Calculated properties

When C16H6S6 [C2/c] is calculated with LDA, the hole mass (harmonic mean over directions) is 1.306 m_e. When triclinic C₁₆H₁₀ZnN₄O₂ [P1̄, No. 2] is calculated with rVV10, the volume is 9.9 Å³ per atom. When SnB2O3F2 [P31m] is calculated with SevenNet-0 (machine-learned potential), the volume is 11.2 Å³ per atom. When trigonal WV₃S₂Se₆ [P3m1, No. 156] is calculated with r2SCAN+SOC, the density of states within about 0.4 eV of the Fermi level is 0.248 states/eV per atom, the largest spin moment on one atom is 1.098 μB and the largest orbital moment on one atom, in size is 0.009 μB. We ran SevenNet-0 (machine-learned potential) on orthorhombic Sr₂Cu₃O₅ [Cmmm, No. 65] (-1.6% [100] uniaxial strain) and found that its volume is 13.5 Å³ per atom. We ran PET-MAD-S 1.6+D3(BJ) (machine-learned potential) on C4H8N2O4 [C2/m] (+3.6% shear strain between [100] and [010]) and found that its energy relative to the unstrained cell is 0.452 meV/atom and its shear stress is 0.429 GPa. We ran r2SCAN+SOC on La2Cu2O5 [Pbam] (+2.4% biaxial strain in the (001) plane) and found that its density of states within about 0.4 eV of the Fermi level is 0.244 states/eV per atom. We ran WC on trigonal PtCu₅Al₄ [P3m1, No. 156] (remark: doubtful) and found that its density of states within about 0.2 eV of the Fermi level is 0.302 states/eV per atom. We ran PET-OMAD-S (machine-learned potential) on hexagonal BaZnIn [P6̄m2, No. 187] and found that its volume is 29.9 Å³ per atom. We ran LDA+U on tetragonal EuCu₄P₃ [P4/mmm, No. 123] and found that its density of states within about 0.2 eV of the Fermi level is 0.255 states/eV per atom, its spin polarisation near the Fermi level is -3.77 % and its largest spin moment on one atom is 6.688 μB. When orthorhombic BaCa₂Al [Cmcm, No. 63] is calculated with MACE-MPA-0 (machine-learned potential) (remark: doubtful: it relaxed to a cell whose proportions differ from the given one's by over 8%), the shear modulus (Hill average) is 9.71 GPa, the Young's modulus (Hill average) is 24.76 GPa, the Poisson's ratio (Hill average) is 0.275, the longitudinal speed of sound in a polycrystal is 3.492 km/s, the transverse speed of sound in a polycrystal is 1.945 km/s and the elastic Debye temperature is 189.3 K. When cubic Rb₂PdH₆ [Fm3̄m, No. 225] (+1% (001) biaxial strain) is calculated with HSE06, the calculated band gap is 4.53 eV. Measurements on unstrained Bi2O3 (P21/c) find a volume of 16.47 Å³/atom (diffraction). When monoclinic bismuth oxide (+3% (001) biaxial strain) is calculated with PBEsol, the volume is 16.9 Å³ per atom. When Sr2Ir [C2/m] is calculated with r2SCAN-L, the density of states within about 0.2 eV of the Fermi level is 0.573 states/eV per atom and the energy relative to the Fm-3m structure is -37.36 meV/atom. When rhombohedral HgMg₃S₃Te [R3m, No. 160] (fixed HgCd₃S₃Te cell) is calculated with PET-OMat-S (machine-learned potential), the shear modulus (Hill average) is 16.69 GPa, the Young's modulus (Hill average) is 42.43 GPa, the elastic constant C11 is 54.69 GPa, the elastic constant C12 is 18.54 GPa, the elastic constant C13 is 17.20 GPa and the elastic constant C33 is 63.34 GPa. We ran r2SCAN+D3(BJ) on orthorhombic C₆H₁₅Cl₃CuN₂O [Pna2₁, No. 33] and found that its net moment is 0.04 μB per atom.